{"compound": "ordered Sn0.25Ge0.25Si0.5O2", "space_group": "Imm2", "method": "PBEsol", "lattice constant a [Å]": 6.179, "lattice constant b [Å]": 6.321, "lattice constant c [Å]": 5.761, "density [g/cm³]": 5.543, "mean distance to the nearest neighbour [Å]": 1.812, "shortest distance from O to its first shell of neighbours [Å]": 1.761}
{"compound": "Sr6Y2Cr4O15", "space_group": "C2", "method": "PBE+U", "lattice constant a [Å]": 16.75, "lattice constant b [Å]": 5.752, "lattice constant c [Å]": 8.350, "β of the conventional cell [°]": 90.70}
{"compound": "Ni4AgPdSn2", "space_group": "R3m", "method": "PBEsol", "lattice constant a [Å]": 4.297, "lattice constant c [Å]": 21.10, "density [g/cm³]": 10.14, "mean distance to the nearest neighbour [Å]": 2.608}
{"compound": "NdMn2Si2", "space_group": "I4/mmm", "method": "PBEsol", "lattice constant a [Å]": 3.873, "lattice constant c [Å]": 10.45, "density [g/cm³]": 6.572, "mean distance to the nearest neighbour [Å]": 2.481, "shortest distance from Mn to its first shell of neighbours [Å]": 2.345, "longest distance from Mn to its first shell of neighbours [Å]": 2.345, "experimental value": "a = 3.996, c = 10.478 Å (diffraction)"}
{"compound": "Pb2Si3C3Sn2", "space_group": "R3m", "method": "LDA", "lattice constant a [Å]": 3.205, "lattice constant c [Å]": 59.69, "density [g/cm³]": 7.244, "mean distance to the nearest neighbour [Å]": 2.251}
{"compound": "InGaAlP3", "space_group": "P3m1", "method": "PBE", "lattice constant a [Å]": 3.995, "lattice constant c [Å]": 9.827, "density [g/cm³]": 3.721, "mean distance to the nearest neighbour [Å]": 2.410}
{"compound": "InGa2AlP4", "space_group": "Pm", "system": "+1% biaxial strain in the (010) plane", "method": "PBE", "lattice constant a [Å]": 6.948, "lattice constant b [Å]": 3.949, "lattice constant c [Å]": 6.958, "density [g/cm³]": 3.737, "mean distance to the nearest neighbour [Å]": 2.415, "shortest distance from Al to its first shell of neighbours [Å]": 2.376}
{"compound": "TiTaRuCo", "space_group": "P4mm", "method": "PBE", "lattice constant a [Å]": 3.080, "lattice constant c [Å]": 6.178, "density [g/cm³]": 11.02, "mean distance to the nearest neighbour [Å]": 2.645, "shortest distance from Ta to its first shell of neighbours [Å]": 2.674, "longest distance from Ta to its first shell of neighbours [Å]": 3.174}
{"compound": "GeBiSbTe4", "space_group": "R3m", "system": "+2% isotropic strain within the (0001) plane", "method": "rev-vdW-DF2", "lattice constant a [Å]": 4.401, "lattice constant c [Å]": 40.66, "density [g/cm³]": 6.674, "mean distance to the nearest neighbour [Å]": 3.031, "shortest distance from Sb to its first shell of neighbours [Å]": 3.052, "longest distance from Sb to its first shell of neighbours [Å]": 3.180}
{"compound": "ordered In0.75Al0.25P0.75As0.25", "space_group": "Amm2", "system": "P = 1 GPa", "method": "PBE", "lattice constant a [Å]": 3.842, "lattice constant b [Å]": 10.94, "lattice constant c [Å]": 7.770, "density [g/cm³]": 5.486, "mean distance to the nearest neighbour [Å]": 2.643, "shortest distance from Al to its first shell of neighbours [Å]": 2.558}
{"compound": "FeCoB2", "space_group": "Pmc21", "method": "PBEsol", "lattice constant a [Å]": 3.006, "lattice constant b [Å]": 3.909, "lattice constant c [Å]": 5.190, "density [g/cm³]": 7.428, "mean distance to the nearest neighbour [Å]": 1.951, "shortest distance from Fe to its first shell of neighbours [Å]": 2.084}
{"compound": "CoFe", "space_group": "Pm-3m", "method": "PBEsol", "lattice constant a [Å]": 2.798, "density [g/cm³]": 8.705, "mean distance to the nearest neighbour [Å]": 2.423, "experimental value": "a = 2.856 Å (wairauite), density = 8.23 g/cm³ (wairauite, calculated from X-ray cell)"}